DFT results

compound	space group	case	functional	remark	result	experimental value
MoHfWO6	P312	-	PET-OMat-S (machine-learned potential)	-	mean atomic volume 12.1 Å³ per atom	-
SnCuPdPt	I-4m2	-	MACE-MPA-0 (machine-learned potential)	-	bulk modulus B0 144 GPa	-
NiB4	R-3m	+2% biaxial strain in the (0001) plane	HSE06 hybrid DFT	-	calculated energy gap 0.00 eV	-
Au2InSb	R-3m	-	DFT-LDA	doubtful: it relaxed to a cell whose proportions differ from the given one's by over 8%; without LO-TO splitting	top zone-centre optical mode 145 cm^-1	-
ferroelectric orthorhombic zirconium(IV) oxide	-	-	DFT (PBEsol)	without LO-TO splitting	top zone-centre optical mode 711 cm^-1	ZrO2 (monoclinic, P21/c): highest zone-centre phonon = 757 cm⁻¹ (highest Raman-active mode, Raman spectroscopy)
ZrCuSn	P63mc	-	PET-OMat-S (machine-learned potential)	-	lowest ω_opt(Γ) (< 0 if imaginary) 95.03 cm^-1	-
SrZn2O3	Immm	-4.5% biaxial strain in the (001) plane, other dimensions held	RS-DDH	-	calculated energy gap 3.57 eV	-
Ga2Sb2TeS3Se2	P1	on the lattice of Ga2Al2TeS3Se2	HSE06 hybrid DFT	without LO-TO splitting	top zone-centre optical mode 370 cm^-1	-
PbSnGe2Si8	P1	-1.2% biaxial strain in the (010) plane	r2SCAN meta-GGA	-	mean atomic volume 22.5 Å³ per atom	-
TaPt	P4/mmm	-	DFT (PBEsol)	-	mean atomic volume 15.9 Å³ per atom	-
tellurium(IV) oxide (TeO2)	C2	at 1.5 GPa	r2SCAN meta-GGA	doubtful: it relaxed to a cell whose proportions differ from the given one's by over 8%; without LO-TO splitting	top zone-centre optical mode 777 cm^-1	TeO2 (alpha-TeO2 tetragonal, P41212) at ambient pressure: highest zone-centre phonon = 784 cm⁻¹ (single crystal, polarized Raman)
ZnMg3Se4	P-43m	-	DFT (PBEsol)	-	lowest ω_opt(Γ) (< 0 if imaginary) 70.59 cm^-1; mean electronic dielectric constant ε∞ 5.296; isotropic average of the lattice thermal conductivity tensor at 300 K 12.21 W m-1 K-1; isotopically pure lattice thermal conductivity κ_pure at 300 K, averaged over x, y and z 12.81 W m-1 K-1; zero-frequency electronic refractive index (directional average) 2.301; birefringence Δn (ne − no) 0.000	-
InSc3Zn2O8	R-3m	on the lattice of Zn2Al3InO8	HSE06 hybrid DFT	-	calculated minimum direct energy gap 5.182 eV	-
PbO2	I4/m	-4.5% uniaxial strain along [110], other dimensions held	DSH+SOC	-	calculated energy gap 2.46 eV	unstrained PbO2 (β, P42/mnm): optical gap = 1.7 eV
Au2Ti	I4/mmm	-	TPSS	doubtful: it includes the strain energy of another functional's geometry	enthalpy of formation -0.45 eV per atom	-
NaBaSF	P4/nmm	-	GW (G₀W₀@HSE06)	-	calculated energy gap 5.58 eV	-
Ga5In2N6Sb	R3m	-	PET-OMAD-S (machine-learned potential)	-	mean atomic volume 14.5 Å³ per atom	-
LuYPSbO8	I-4m2	-	DFT (PBEsol)	-	lowest ω_opt(Γ) (< 0 if imaginary) 79.48 cm^-1; mean electronic dielectric constant ε∞ 3.723; zero-frequency electronic refractive index (directional average) 1.930	-
GaMn	P213	-	HSEsol	-	electronic DOS in a window of about ±0.2 eV centered on the Fermi energy 0.656 states/eV per atom; spin polarisation near the Fermi level -44.21 %; largest local magnetic moment (spin contribution) 3.990 μB	-
AlCdAsS	R3m	-	DFT-LDA	-	me* 0.12 m_e	-
Cd3ZnS2Te2	Fmm2	-	r2SCAN meta-GGA	-	enthalpy of formation -0.67 eV per atom	-
CdNaCsSe2	I-4m2	-	r2SCAN-L	-	mean atomic volume 30.7 Å³ per atom	-
InScN2	P4mm	-	DFT (PBEsol)	-	mean atomic volume 11.9 Å³ per atom	-
wurtzite beryllium telluride	P63mc	-0.75% biaxial strain in the (11-20) plane	r2SCAN meta-GGA	-	strain perpendicular to the (11-20) plane 0.357 %	-
Fe4Pt5	I4/mmm	-	DFT (PBEsol)	-	electronic DOS in a window of about ±0.2 eV centered on the Fermi energy 1.042 states/eV per atom; spin polarisation near the Fermi level -51.84 %; largest local magnetic moment (spin contribution) 2.895 μB	-
AgYSeS	P3m1	-	SevenNet-0 (machine-learned potential)	without LO-TO splitting	top zone-centre optical mode 295 cm^-1	-
Li3Cl2At	Imm2	-	rev-vdW-DF2	-	mean atomic volume 24.7 Å³ per atom	-
AlBN2	P-4m2	-1% biaxial strain in the (001) plane	DFT-LDA	-	mean atomic volume 7.8 Å³ per atom	-
Zn2Mg2S3Te	Amm2	at 4 GPa	DFT (PBEsol)	-	calculated minimum direct energy gap 1.016 eV	-
cubic double perovskite strontium aluminum tantalate	-	+1% biaxial strain in the (110) plane	DFT (PBEsol)	-	energy difference ΔE with respect to the unstrained lattice 2.707 meV atom⁻¹; mean in-plane stress σ∥ (positive = tensile) 3.636 GPa	-
ZnCsSb	F-43m	-	r2SCAN+D3(BJ)	-	enthalpy of formation 0.05 eV per atom	-
MgHg2ZnTe4	Pmm2	-	PET-MAD-S 1.6 (machine-learned potential)	-	bulk modulus B0 41 GPa	-